Relaxed structures from a DFT study of Ca on Ga's site in Ga2O3 (R-3c)

They can include metastable forms and reference structures, such as a clean host or a free molecule. Learned potentials proposed many of the starting structures, and made any amorphous part.

A periodic cell (CaGa75O114, charge +1), relaxed in r2SCAN with forces of up to 0.10 eV/Å left:
190
Lattice="7.4783 10.0743 4.4812 12.4638 -1.4392 -4.4812 -4.9855 11.5135 -4.4812" pbc="T T T"
O 5.496 10.247 -7.903
O 8.608 11.728 -7.836
Ca 7.468 10.026 -7.117
Ga 4.978 11.516 -6.416
Ga 9.976 11.549 -6.355
Ga 7.419 7.081 -6.274
O 9.209 7.136 -5.661
O 9.195 4.474 -5.606
O 6.464 5.674 -5.585
O 11.47 5.772 -5.589
O 4.255 7.061 -5.625
O 1.777 8.757 -5.621
O 11.725 8.772 -5.6
O 3.996 10.074 -5.592
O 1.717 11.382 -5.594
O 11.729 11.402 -5.578
O 4.222 13.092 -5.596
O 9.222 13.118 -5.564
O 6.496 14.404 -5.592
O 11.496 14.413 -5.581
O 9.213 15.712 -5.6
O 6.736 8.649 -5.489
O 9.08 10.097 -5.514
O 6.664 11.42 -5.502
Ga 12.459 4.333 -4.771
Ga 0.104 8.566 -4.797
Ga 4.979 8.63 -4.753
Ga 2.495 12.947 -4.777
Ga 7.467 12.961 -4.755
Ga 12.483 12.977 -4.767
Ga 9.958 17.276 -4.791
Ga 7.478 4.279 -4.737
Ga 10.005 8.659 -4.732
O -3.873 10.572 -4.307
Ga 12.453 1.479 -4.176
Ga 4.965 5.736 -4.174
Ga 9.971 5.758 -4.17
Ga 2.507 10.09 -4.186
Ga 7.489 10.084 -4.203
Ga 12.471 10.102 -4.166
Ga 4.986 14.386 -4.188
Ga 9.979 14.396 -4.176
Ga 12.417 18.722 -4.223
Ga -2.095 10.05 -4.138
O 8.222 3.015 -3.355
O 13.224 3.049 -3.359
O 10.939 4.318 -3.364
O 3.237 5.626 -3.361
O 8.226 5.646 -3.38
O 13.211 5.644 -3.372
O 0.772 7.316 -3.364
O 10.72 7.329 -3.365
O 3.468 8.634 -3.366
O 13.436 8.646 -3.363
O 0.753 9.946 -3.372
O -1.654 11.687 -3.358
O 3.258 11.653 -3.358
O 13.223 11.676 -3.35
O 1.013 12.972 -3.355
O 3.258 14.272 -3.359
O 13.244 14.309 -3.357
O 5.751 15.95 -3.362
O 10.751 15.974 -3.373
O 15.735 16.117 -3.377
O 8.462 17.262 -3.369
O 13.575 17.389 -3.356
O 10.698 18.575 -3.379
O 8.381 0.056 -3.344
O 10.725 1.321 -3.347
O 5.959 4.31 -3.346
O 5.716 7.294 -3.336
O -1.453 8.568 -3.331
O 8.468 8.648 -3.333
O 5.748 9.93 -3.346
O 10.758 9.952 -3.312
O 8.237 11.648 -3.336
O 5.964 12.978 -3.324
O 10.966 12.964 -3.342
O -1.637 14.325 -3.309
O 8.246 14.265 -3.347
Ga 12.474 15.863 -2.554
Ga 4.963 2.889 -2.522
Ga 9.967 2.879 -2.528
Ga 14.957 2.898 -2.52
Ga -2.495 7.186 -2.509
Ga 2.501 7.197 -2.532
Ga 7.468 7.21 -2.542
Ga 12.459 7.202 -2.541
Ga 0.058 11.548 -2.498
Ga 4.998 11.51 -2.549
Ga 9.97 11.522 -2.524
Ga 14.955 11.535 -2.531
Ga 2.501 15.831 -2.541
Ga 7.495 15.823 -2.536
Ga 9.969 20.163 -2.549
Ga 4.977 0.015 -1.958
Ga 2.489 4.336 -1.954
Ga 14.93 8.654 -1.961
Ga 5.016 17.214 -1.981
Ga -0.008 17.269 -1.963
Ga 9.991 17.258 -1.968
Ga 7.467 4.32 -1.937
Ga 12.461 4.321 -1.949
Ga 0.023 8.641 -1.921
Ga 4.98 8.641 -1.944
Ga 9.958 8.642 -1.931
Ga 2.515 12.979 -1.942
Ga 7.475 12.956 -1.937
Ga 12.448 12.96 -1.929
Ga 17.444 12.96 -1.934
O 16.657 8.512 -1.18
O 4.286 18.784 -1.209
O 4.202 1.565 -1.105
O 1.511 2.908 -1.145
O 6.49 2.872 -1.117
O -0.763 4.203 -1.113
O 4.226 4.195 -1.121
O 9.207 4.189 -1.13
O 1.728 5.901 -1.124
O 6.718 5.889 -1.126
O 11.705 5.887 -1.14
O 16.689 5.884 -1.119
O 3.997 7.204 -1.121
O 8.986 7.195 -1.117
O 13.964 7.203 -1.132
O 1.743 8.516 -1.127
O 6.716 8.499 -1.12
O 11.693 8.506 -1.109
O 4.221 10.214 -1.129
O 9.213 10.205 -1.094
O 14.178 10.215 -1.128
O 1.526 11.537 -1.114
O 6.492 11.52 -1.113
O 11.469 11.51 -1.092
O 16.448 11.536 -1.115
O 4.234 12.839 -1.111
O 9.204 12.815 -1.101
O 14.182 12.821 -1.107
O 1.749 14.545 -1.115
O 6.724 14.528 -1.106
O 11.694 14.524 -1.121
O 4.005 15.842 -1.1
O 9.003 15.835 -1.126
O 1.737 17.147 -1.132
O 6.744 17.131 -1.125
O 6.528 20.111 -1.145
Ga 2.53 18.712 -0.451
Ga 9.971 5.748 -0.319
Ga 4.977 5.766 -0.306
Ga 2.492 10.085 -0.299
Ga 7.468 10.074 -0.333
Ga 12.455 10.068 -0.299
Ga 17.391 10.08 -0.289
Ga 4.987 14.4 -0.281
Ga 9.963 14.386 -0.299
Ga 2.532 1.601 -0.183
Ga 5.039 2.906 0.304
Ga 2.481 7.195 0.288
Ga 7.469 7.183 0.28
Ga 12.482 7.189 0.274
Ga 4.963 11.536 0.278
Ga 9.957 11.51 0.314
Ga 14.908 11.525 0.302
Ga 7.477 15.822 0.295
Ga 2.508 15.879 0.296
O 5.762 4.476 1.116
O 8.459 5.745 1.1
O 3.472 5.769 1.121
O 10.753 7.026 1.078
O 5.731 7.072 1.112
O 3.22 8.767 1.099
O 8.209 8.761 1.128
O 13.199 8.769 1.12
O 5.92 10.067 1.074
O 3.233 11.408 1.11
O 8.215 11.375 1.149
O 13.166 11.386 1.125
O 5.732 13.09 1.132
O 10.715 13.084 1.125
O 3.467 14.435 1.137
O 8.451 14.395 1.116
O 5.74 15.712 1.131
O 10.876 10.055 1.202
Ga 9.949 8.528 1.872
Ga 4.933 8.626 1.916
Ga 7.471 12.97 1.958
Ga 7.321 10.111 2.437
O 6.46 8.635 3.315
O 6.689 11.655 3.375
O 9.005 9.958 3.482

A periodic cell (CaGa75O114, charge +3), relaxed in r2SCAN:
190
Lattice="7.4783 10.0743 4.4812 12.4638 -1.4392 -4.4812 -4.9855 11.5135 -4.4812" pbc="T T T"
O 8.513 11.434 -8.087
O 5.51 10.267 -7.927
Ca 7.329 9.789 -6.962
Ga 4.967 11.511 -6.43
Ga 10.052 11.449 -6.307
Ga 7.427 6.997 -6.21
O 9.212 7.123 -5.654
O 9.178 13.011 -5.687
O 9.186 4.476 -5.61
O 6.433 5.625 -5.569
O 11.459 5.775 -5.598
O 4.239 7.04 -5.624
O 1.774 8.759 -5.634
O 11.723 8.772 -5.609
O 9.065 10.047 -5.551
O 4.013 10.052 -5.599
O 1.743 11.381 -5.607
O 11.769 11.381 -5.589
O 4.23 13.089 -5.608
O 6.492 14.386 -5.603
O 11.467 14.374 -5.603
O 9.207 15.67 -5.615
O 6.665 11.361 -5.527
O 6.729 8.535 -5.356
Ga 12.453 4.348 -4.785
Ga 0.108 8.583 -4.795
Ga 2.508 12.946 -4.782
Ga 7.456 12.924 -4.788
Ga 12.487 12.97 -4.762
Ga 9.955 17.255 -4.798
Ga 7.479 4.25 -4.727
Ga 4.944 8.594 -4.711
Ga 10.012 8.634 -4.722
Ga 12.349 1.529 -4.33
O -4.078 11.591 -4.332
Ga 4.956 5.716 -4.152
Ga 9.967 5.741 -4.168
Ga -2.135 10.061 -4.246
Ga 2.513 10.094 -4.205
Ga 12.482 10.082 -4.166
Ga 4.989 14.386 -4.187
Ga 9.977 14.386 -4.191
Ga 12.397 18.741 -4.233
Ga 7.476 10.059 -4.136
O 8.385 0.044 -3.357
O 10.725 1.316 -3.375
O 8.223 3.007 -3.353
O 13.207 2.964 -3.391
O 10.944 4.302 -3.369
O 3.218 5.635 -3.367
O 8.222 5.642 -3.374
O 13.206 5.603 -3.365
O 0.752 7.323 -3.373
O 10.719 7.312 -3.361
O 3.457 8.638 -3.36
O 13.427 8.623 -3.363
O 0.756 9.941 -3.395
O 8.238 11.634 -3.357
O -1.701 11.657 -3.391
O 3.255 11.656 -3.372
O 13.216 11.669 -3.355
O 10.949 12.948 -3.377
O 1.002 12.96 -3.353
O 5.967 12.963 -3.351
O 8.243 14.246 -3.392
O 3.257 14.283 -3.353
O 13.221 14.305 -3.357
O 5.732 15.961 -3.357
O 10.746 15.966 -3.388
O 15.706 16.083 -3.35
O 8.454 17.252 -3.381
O 10.695 18.566 -3.386
O 5.961 4.305 -3.33
O 5.687 7.263 -3.285
O -1.481 8.613 -3.338
O 8.475 8.63 -3.308
O 5.736 9.916 -3.324
O 10.757 9.94 -3.33
O -1.676 14.265 -3.324
O 13.593 17.438 -3.314
Ga 4.987 11.512 -2.558
Ga 7.483 15.813 -2.564
Ga 9.978 20.151 -2.557
Ga 4.975 2.886 -2.537
Ga 9.965 2.869 -2.529
Ga 14.931 2.871 -2.536
Ga -2.489 7.197 -2.523
Ga 2.482 7.213 -2.534
Ga 7.452 7.193 -2.525
Ga 12.454 7.177 -2.54
Ga 0.063 11.51 -2.514
Ga 9.969 11.509 -2.541
Ga 14.946 11.517 -2.537
Ga 2.512 15.837 -2.519
Ga 12.443 15.837 -2.524
Ga 5.029 0.002 -1.996
Ga 12.446 4.303 -1.951
Ga 2.487 4.373 -1.985
Ga 14.92 8.635 -1.974
Ga 7.468 12.962 -1.964
Ga 17.41 12.97 -1.969
Ga -0.035 17.255 -1.967
Ga 9.979 17.258 -1.974
Ga 7.478 4.323 -1.926
Ga 0.007 8.64 -1.932
Ga 4.972 8.635 -1.917
Ga 9.958 8.628 -1.927
Ga 2.506 12.971 -1.945
Ga 12.445 12.951 -1.933
Ga 5.007 17.264 -1.947
O -0.779 4.24 -1.179
O 16.663 8.497 -1.199
O 6.546 20.129 -1.194
O 4.314 1.574 -1.14
O 6.513 2.883 -1.106
O 1.5 2.954 -1.147
O 4.215 4.18 -1.103
O 9.208 4.193 -1.115
O 1.718 5.908 -1.131
O 6.729 5.883 -1.088
O 11.701 5.879 -1.125
O 16.706 5.883 -1.113
O 3.986 7.198 -1.107
O 8.988 7.194 -1.077
O 13.962 7.179 -1.14
O 1.727 8.509 -1.13
O 6.72 8.498 -1.104
O 11.684 8.495 -1.091
O 4.213 10.214 -1.131
O 9.216 10.202 -1.107
O 14.184 10.2 -1.142
O 1.526 11.52 -1.125
O 6.479 11.529 -1.137
O 11.464 11.507 -1.108
O 16.443 11.534 -1.131
O 4.227 12.846 -1.13
O 9.199 12.819 -1.13
O 14.177 12.807 -1.112
O 1.752 14.543 -1.112
O 6.715 14.542 -1.139
O 11.674 14.507 -1.12
O 8.977 15.84 -1.147
O 3.998 15.893 -1.081
O 1.7 17.129 -1.11
O 6.714 17.165 -1.12
O 4.215 19.067 -0.979
Ga 7.465 10.097 -0.38
Ga 2.42 18.661 -0.381
Ga 2.689 1.758 -0.328
Ga 9.97 5.74 -0.3
Ga 4.974 5.766 -0.307
Ga 2.485 10.073 -0.307
Ga 12.465 10.07 -0.328
Ga 17.374 10.077 -0.315
Ga 4.98 14.408 -0.309
Ga 9.939 14.392 -0.323
Ga 5.094 2.924 0.32
Ga 2.475 7.184 0.284
Ga 7.465 7.203 0.298
Ga 12.483 7.181 0.272
Ga 4.941 11.535 0.259
Ga 9.957 11.531 0.28
Ga 14.916 11.517 0.292
Ga 7.459 15.836 0.275
Ga 2.491 15.852 0.318
O 5.766 4.482 1.136
O 3.462 5.746 1.122
O 10.739 7.025 1.136
O 5.733 7.079 1.135
O 3.207 8.753 1.096
O 13.205 8.766 1.1
O 5.909 10.056 1.057
O 3.223 11.394 1.101
O 8.193 11.401 1.083
O 13.177 11.381 1.1
O 5.707 13.102 1.088
O 10.709 13.087 1.13
O 3.456 14.422 1.127
O 8.444 14.409 1.086
O 5.722 15.722 1.106
O 8.466 5.811 1.201
O 8.226 8.788 1.162
O 10.876 10.097 1.198
Ga 9.983 8.572 1.81
Ga 4.916 8.625 1.904
Ga 7.448 12.989 1.858
Ga 7.312 10.133 2.374
O 6.664 11.691 3.295
O 6.537 8.685 3.388
O 9.117 10.271 3.402

A periodic cell (CaGa75O114, charge +1), relaxed in r2SCAN with forces of up to 0.11 eV/Å left:
190
Lattice="7.4783 10.0743 4.4812 12.4638 -1.4392 -4.4812 -4.9855 11.5135 -4.4812" pbc="T T T"
O 5.334 10.233 -7.882
O 8.657 11.722 -7.935
Ca 7.331 10.141 -7.363
O 8.916 8.714 -7.16
Ga 10.082 11.599 -6.603
Ga 4.946 11.517 -6.401
Ga 7.496 7.171 -6.267
O 9.184 9.685 -6.04
O 9.215 4.431 -5.597
O 6.493 5.734 -5.582
O 11.505 5.759 -5.596
O 4.235 7.061 -5.626
O 11.753 8.746 -5.594
O 1.752 8.767 -5.618
O 3.981 10.075 -5.575
O 1.728 11.4 -5.585
O 11.707 11.387 -5.616
O 9.247 13.048 -5.623
O 4.238 13.097 -5.581
O 6.514 14.391 -5.591
O 11.495 14.406 -5.602
O 9.222 15.695 -5.607
O 9.239 6.965 -5.49
O 6.702 8.721 -5.519
O 6.698 11.382 -5.545
Ga 7.486 4.303 -4.756
Ga 12.488 4.34 -4.779
Ga 0.053 8.617 -4.782
Ga 4.95 8.611 -4.761
Ga 7.497 12.932 -4.795
Ga 2.502 12.964 -4.768
Ga 12.474 12.963 -4.786
Ga 9.95 17.267 -4.785
Ga 10.063 8.522 -4.707
Ga 12.476 1.505 -4.212
Ga 4.985 5.747 -4.179
Ga 7.357 10.043 -4.187
Ga -2.281 10.138 -4.203
Ga 2.51 10.094 -4.189
Ga 12.469 10.084 -4.198
Ga 5.011 14.402 -4.177
Ga 9.988 14.39 -4.197
Ga 12.387 18.687 -4.211
Ga 9.971 5.705 -4.142
O -1.567 11.745 -3.463
O 8.243 3.022 -3.355
O 13.237 3.054 -3.37
O 5.975 4.321 -3.362
O 3.248 5.644 -3.381
O 13.222 5.643 -3.356
O 0.783 7.322 -3.371
O -1.444 8.62 -3.368
O 3.473 8.637 -3.361
O 13.438 8.647 -3.361
O 8.465 8.655 -3.4
O 0.788 9.949 -3.363
O 10.711 9.938 -3.411
O 8.262 11.572 -3.449
O 13.218 11.663 -3.378
O 1.027 12.995 -3.358
O 10.961 12.955 -3.37
O 8.248 14.243 -3.374
O 13.238 14.299 -3.357
O -1.631 14.37 -3.394
O 10.755 15.969 -3.381
O 8.446 17.258 -3.376
O 10.67 18.563 -3.374
O 8.351 0.088 -3.329
O 10.753 1.293 -3.34
O 10.961 4.297 -3.348
O 8.229 5.626 -3.331
O 5.733 7.312 -3.337
O 10.732 7.295 -3.313
O 5.693 9.945 -3.321
O 3.26 11.663 -3.349
O 5.984 12.961 -3.336
O 3.281 14.287 -3.344
O 5.741 15.976 -3.345
O 15.726 16.083 -3.327
O 13.546 17.37 -3.329
Ga 4.977 2.902 -2.558
Ga 14.969 2.909 -2.551
Ga 9.961 11.509 -2.563
Ga 9.977 2.859 -2.521
Ga -2.46 7.212 -2.509
Ga 2.506 7.207 -2.538
Ga 7.477 7.21 -2.531
Ga 12.476 7.202 -2.514
Ga 0.08 11.531 -2.537
Ga 4.982 11.539 -2.514
Ga 14.95 11.526 -2.538
Ga 2.514 15.841 -2.53
Ga 7.48 15.823 -2.544
Ga 12.486 15.863 -2.533
Ga 9.968 20.169 -2.548
Ga 5.007 0.027 -1.966
Ga 2.515 4.36 -1.988
Ga 0.031 8.632 -1.955
Ga 14.931 8.652 -1.962
Ga 7.468 12.97 -1.955
Ga 12.451 12.963 -1.955
Ga -0.009 17.274 -1.974
Ga 9.968 17.27 -1.967
Ga 7.493 4.334 -1.934
Ga 12.462 4.324 -1.941
Ga 9.965 8.643 -1.922
Ga 4.986 8.651 -1.931
Ga 2.517 12.985 -1.942
Ga 17.456 12.955 -1.936
Ga 5 17.306 -1.92
O 4.256 1.614 -1.167
O 1.526 2.935 -1.202
O 4.25 4.224 -1.155
O 16.672 8.501 -1.196
O 9.204 12.816 -1.155
O 6.52 2.894 -1.122
O -0.743 4.204 -1.121
O 9.226 4.199 -1.105
O 1.753 5.908 -1.129
O 6.735 5.907 -1.099
O 11.708 5.891 -1.104
O 16.71 5.898 -1.116
O 4.015 7.214 -1.114
O 8.99 7.209 -1.106
O 13.968 7.203 -1.124
O 1.754 8.518 -1.126
O 6.733 8.522 -1.116
O 11.699 8.515 -1.114
O 4.237 10.223 -1.1
O 9.211 10.208 -1.126
O 14.184 10.219 -1.143
O 1.526 11.539 -1.121
O 6.509 11.527 -1.117
O 11.471 11.507 -1.149
O 16.46 11.525 -1.123
O 4.242 12.849 -1.103
O 14.19 12.832 -1.126
O 1.751 14.543 -1.113
O 6.72 14.537 -1.122
O 11.708 14.529 -1.132
O 8.992 15.834 -1.148
O 4.005 15.88 -1.079
O 1.714 17.123 -1.116
O 6.733 17.149 -1.12
O 6.54 20.144 -1.147
O 4.231 18.894 -1.017
Ga 2.525 1.525 -0.385
Ga 2.458 18.635 -0.357
Ga 4.992 5.778 -0.308
Ga 9.974 5.763 -0.278
Ga 2.495 10.089 -0.298
Ga 7.48 10.091 -0.295
Ga 12.461 10.083 -0.306
Ga 17.387 10.078 -0.3
Ga 4.993 14.417 -0.283
Ga 9.965 14.394 -0.33
Ga 5.053 2.919 0.269
Ga 2.488 7.213 0.284
Ga 7.483 7.212 0.301
Ga 12.461 7.202 0.308
Ga 4.984 11.53 0.308
Ga 9.977 11.525 0.274
Ga 14.918 11.55 0.292
Ga 2.509 15.848 0.323
Ga 7.481 15.842 0.287
O 5.777 4.493 1.11
O 3.49 5.791 1.118
O 10.719 7.084 1.148
O 3.232 8.776 1.102
O 8.235 8.777 1.149
O 13.211 8.778 1.112
O 5.979 10.086 1.138
O 10.938 10.092 1.127
O 3.242 11.406 1.109
O 8.243 11.39 1.126
O 13.186 11.406 1.097
O 5.752 13.09 1.137
O 10.728 13.103 1.077
O 3.478 14.413 1.131
O 8.461 14.41 1.083
O 5.745 15.716 1.126
O 8.47 5.794 1.165
O 5.76 7.113 1.157
Ga 4.952 8.669 1.921
Ga 7.5 12.977 1.932
Ga 9.971 8.663 1.951
Ga 7.492 10.099 2.529
O 9.223 9.956 3.423
O 6.73 11.63 3.421
O 6.588 8.703 3.513

A periodic cell (CaGa31O48, charge +3), relaxed in HSE06 with forces of up to 0.15 eV/Å left:
80
Lattice="-4.9855 -8.6352 0 -9.971 0 0 -4.9855 -2.8784 -8.9624" pbc="T T T"
O -19.018 -11.433 -8.765
Ga -10.07 -8.586 -8.784
Ga -12.093 -4.36 -8.7
Ga -7.514 -4.296 -8.687
Ga -14.864 -8.561 -8.596
O -8.921 -10.194 -8.075
O -9.198 -7.123 -7.866
O -6.971 -2.696 -7.895
O -14.039 -10.024 -7.785
O -11.689 -8.762 -7.818
O -16.638 -8.743 -7.808
O -14.187 -6.936 -7.801
O -11.437 -5.81 -7.796
O -6.362 -5.636 -7.784
O -9.23 -4.491 -7.847
O -11.669 -2.765 -7.848
Ga -12.444 -7.219 -6.981
Ga -7.508 -7.222 -7.009
Ga -9.913 -2.907 -6.99
Ca -5.152 -3.143 -6.949
Ga -12.492 -10.09 -6.413
Ga -9.978 -5.795 -6.387
Ga -17.381 -10.179 -6.291
Ga -15.018 -5.974 -6.198
O -8.294 -8.625 -5.693
O -15.674 -10.271 -5.56
O -13.237 -8.511 -5.59
O -16.019 -7.351 -5.568
O -10.972 -7.233 -5.568
O -8.24 -5.965 -5.607
O -13.235 -5.88 -5.624
O -10.709 -4.232 -5.576
O -8.454 -2.93 -5.552
O -10.828 -10.247 -5.475
O -13.384 -2.939 -5.542
O -5.749 -4.428 -5.368
Ga -14.935 -8.716 -4.779
Ga -9.991 -8.696 -4.819
Ga -12.435 -4.358 -4.753
Ga -7.522 -4.402 -4.72
Ga -7.522 -7.252 -4.158
Ga -12.47 -7.227 -4.158
Ga -9.974 -2.925 -4.161
Ga -4.988 -2.926 -4.15
O -6.552 -8.712 -3.391
O -9.253 -7.363 -3.397
O -14.249 -7.332 -3.396
O -11.717 -5.656 -3.355
O -4.268 -1.34 -3.372
O -6.793 -5.706 -3.302
O -9.001 -4.325 -3.278
O -4.002 -4.333 -3.322
O -6.743 -3.098 -3.302
O -11.688 -3.023 -3.314
O -9.223 -1.322 -3.302
O -11.578 -8.644 -3.243
Ga -7.469 -1.54 -2.651
Ga -5.02 -5.761 -2.598
Ga -2.556 -1.483 -2.554
Ga -9.978 -5.793 -2.538
Ga -15.127 -8.604 -2.058
Ga -9.968 -8.652 -1.99
Ga -12.474 -4.32 -1.981
Ga -7.484 -4.339 -1.906
O -8.254 -8.782 -1.179
O -5.793 -7.045 -1.151
O -5.92 -1.487 -1.167
O -10.643 -7.067 -1.148
O -13.448 -5.708 -1.12
O -10.752 -4.489 -1.092
O -5.751 -4.417 -1.128
O -3.191 -2.753 -1.1
O -10.905 -1.403 -1.053
O -13.342 -8.452 -1.009
O -8.461 -5.714 -1.05
O -8.25 -2.547 -0.954
Ga -10.051 -2.94 -0.377
Ga -7.533 -7.219 -0.296
Ga -12.253 -6.897 -0.315
Ga -4.879 -2.933 -0.296

A periodic cell (CaGa31O48, charge +1), relaxed in HSE06 with forces of up to 0.21 eV/Å left:
80
Lattice="-4.9855 -8.6352 0 -9.971 0 0 -4.9855 -2.8784 -8.9624" pbc="T T T"
O -13.823 -3.837 -8.779
Ga -7.527 -4.313 -8.674
Ga -9.983 -8.626 -8.645
Ga -14.913 -8.547 -8.643
Ga -12.057 -4.335 -8.588
O -6.978 -2.709 -7.888
O -14.027 -9.973 -7.79
O -8.83 -9.871 -7.831
O -16.599 -8.653 -7.809
O -11.7 -8.745 -7.802
O -9.189 -7.044 -7.834
O -14.171 -6.891 -7.847
O -11.439 -5.827 -7.79
O -6.378 -5.65 -7.83
O -9.256 -4.448 -7.843
O -11.626 -2.695 -7.827
Ca -5.004 -2.928 -7.136
Ga -12.469 -7.209 -6.969
Ga -7.475 -7.167 -7.018
Ga -9.919 -2.832 -6.985
Ga -12.471 -10.065 -6.41
Ga -9.962 -5.765 -6.384
Ga -17.47 -10.059 -6.337
Ga -15.025 -5.887 -6.268
O -15.729 -10.223 -5.568
O -13.247 -8.485 -5.576
O -8.258 -8.495 -5.562
O -15.974 -7.275 -5.554
O -10.973 -7.2 -5.552
O -13.248 -5.85 -5.637
O -8.216 -5.904 -5.614
O -10.732 -4.208 -5.596
O -8.47 -2.878 -5.573
O -10.803 -10.175 -5.503
O -5.743 -4.314 -5.516
O -13.378 -2.887 -5.525
Ga -14.963 -8.693 -4.765
Ga -9.995 -8.657 -4.769
Ga -12.453 -4.33 -4.752
Ga -7.486 -4.342 -4.768
Ga -7.529 -7.228 -4.157
Ga -9.987 -2.924 -4.175
Ga -4.975 -2.908 -4.228
Ga -12.477 -7.235 -4.133
O -6.548 -8.674 -3.364
O -9.27 -7.344 -3.356
O -11.729 -5.653 -3.368
O -9.009 -4.375 -3.386
O -6.704 -3.089 -3.385
O -4.276 -1.333 -3.353
O -14.226 -7.35 -3.329
O -6.743 -5.698 -3.31
O -4.013 -4.333 -3.339
O -11.703 -3.029 -3.324
O -9.245 -1.335 -3.342
O -11.587 -8.675 -3.239
Ga -7.506 -1.589 -2.606
Ga -10.001 -5.78 -2.533
Ga -4.984 -5.764 -2.516
Ga -2.558 -1.474 -2.546
Ga -15.12 -8.616 -2.006
Ga -7.469 -4.401 -1.956
Ga -12.474 -4.338 -1.967
Ga -10.02 -8.637 -1.944
O -8.296 -8.782 -1.158
O -8.208 -2.834 -1.223
O -10.769 -7.075 -1.112
O -5.778 -7.083 -1.074
O -13.438 -5.752 -1.142
O -8.487 -5.771 -1.089
O -10.729 -4.459 -1.135
O -5.734 -4.478 -1.099
O -3.228 -2.775 -1.104
O -5.96 -1.5 -1.122
O -10.996 -1.446 -1.135
O -13.451 -8.783 -0.954
Ga -9.949 -2.888 -0.453
Ga -7.54 -7.222 -0.281
Ga -4.909 -2.958 -0.306
Ga -12.412 -7.037 -0.172

A periodic cell (CaGa31O48, charge -1), relaxed in HSE06:
80
Lattice="-4.9855 -8.6352 0 -9.971 0 0 -4.9855 -2.8784 -8.9624" pbc="T T T"
Ga -14.954 -8.636 -8.66
Ga -9.965 -8.59 -8.682
Ga -12.422 -4.345 -8.682
Ga -7.518 -4.338 -8.682
O -8.842 -9.864 -7.899
O -14.085 -4.681 -7.898
O -6.977 -2.727 -7.898
O -14.038 -10.051 -7.822
O -11.69 -8.769 -7.836
O -16.637 -8.72 -7.822
O -14.188 -7.134 -7.821
O -9.195 -7.033 -7.847
O -11.461 -5.79 -7.849
O -6.496 -5.742 -7.837
O -9.248 -4.447 -7.847
O -11.718 -2.757 -7.836
Ca -4.983 -2.881 -7.181
Ga -12.46 -7.211 -7.018
Ga -7.464 -7.188 -7.018
Ga -9.982 -2.873 -7.018
Ga -17.445 -10.053 -6.421
Ga -12.482 -10.085 -6.421
Ga -14.936 -5.772 -6.421
Ga -9.969 -5.758 -6.428
O -15.712 -10.204 -5.587
O -13.221 -8.512 -5.587
O -8.233 -8.492 -5.584
O -15.932 -7.198 -5.586
O -10.946 -7.194 -5.599
O -13.202 -5.899 -5.584
O -8.235 -5.888 -5.6
O -10.726 -4.196 -5.6
O -8.472 -2.889 -5.583
O -10.796 -10.158 -5.517
O -5.746 -4.277 -5.518
O -13.365 -2.843 -5.517
Ga -14.955 -8.637 -4.781
Ga -9.981 -8.635 -4.772
Ga -12.454 -4.31 -4.772
Ga -7.472 -4.331 -4.772
Ga -12.463 -7.19 -4.184
Ga -7.482 -7.202 -4.184
Ga -9.962 -2.882 -4.184
Ga -4.983 -2.879 -4.248
O -6.494 -8.637 -3.359
O -14.198 -7.325 -3.358
O -9.224 -7.316 -3.37
O -11.693 -5.62 -3.37
O -8.989 -4.334 -3.371
O -3.994 -4.303 -3.361
O -6.709 -3.023 -3.36
O -9.213 -1.307 -3.358
O -4.245 -1.309 -3.36
O -11.505 -8.616 -3.321
O -6.725 -5.658 -3.32
O -11.674 -2.996 -3.32
Ga -9.969 -5.758 -2.534
Ga -4.964 -5.75 -2.548
Ga -7.478 -1.461 -2.548
Ga -2.507 -1.428 -2.548
Ga -9.993 -8.636 -1.96
Ga -12.448 -4.299 -1.96
Ga -7.465 -4.341 -1.96
Ga -14.954 -8.637 -1.946
O -8.266 -8.769 -1.177
O -13.426 -5.729 -1.176
O -8.216 -2.781 -1.178
O -13.232 -8.769 -1.095
O -10.738 -7.065 -1.123
O -5.732 -7.083 -1.094
O -8.455 -5.771 -1.122
O -5.729 -4.451 -1.121
O -10.714 -4.443 -1.124
O -3.252 -2.744 -1.12
O -10.942 -1.427 -1.094
O -5.969 -1.449 -1.12
Ga -12.466 -7.163 -0.299
Ga -7.504 -7.219 -0.299
Ga -9.936 -2.894 -0.299
Ga -4.983 -2.88 -0.297
